diamond-cubic Ge [Fd-3m], (111) surface, 10.0 Å film, hydrogen-capped / HSE06 / calculated E_gap: 1.02 eV
ZrTiSi2 [Pmn21], Ta substituting for Ti, 12.5% Ta / r2SCAN / near-Fermi-level density of states (DOS, window half-width ≈ 0.4 eV): 0.336 states/eV per atom
Sn3Ge3Si4 [Cm], neutral Si-on-Ge antisite (next to 1 Ge and 3 Si), 30-atom cell, from the pure elements / r2SCAN (remark: doubtful: it includes the strain energy of another functional's geometry) / E_f: 0.09 eV
CuSe [Pmmn, No. 59] / PBE+D3(BJ) / mean atomic volume: 17.5 Å³ per atom [lab value: CuSe (P63/mmc): volume 19.31 Å³/atom (diffraction)]
HfN3Zr2 [Cm, No. 8], point defect V(N)^{0} (site 1 of 6), 36-atom supercell, referenced to the pure elements / SevenNet-0 (machine-learned potential) / E_f: 3.26 eV
In6SSe3Te2 [Cm, No. 8], atomically thin sheet, 2-layer / r2SCAN+D3(BJ) / average distance from each atom to its closest neighbor: 2.651 Å / out-of-plane distance between the outermost atoms: 14.57 Å / average spacing between neighboring layers: 8.745 Å
InAlO3 [Cm] / PBEsol / average distance between Al and its 4 nearest neighbours: 1.871 Å
GeRu4Si3 [R3, No. 146], point defect B(Si), 1-in-12 replacement / PBE (remark: doubtful: it includes the strain energy of another functional's geometry) / substitutional energy: 1.80 eV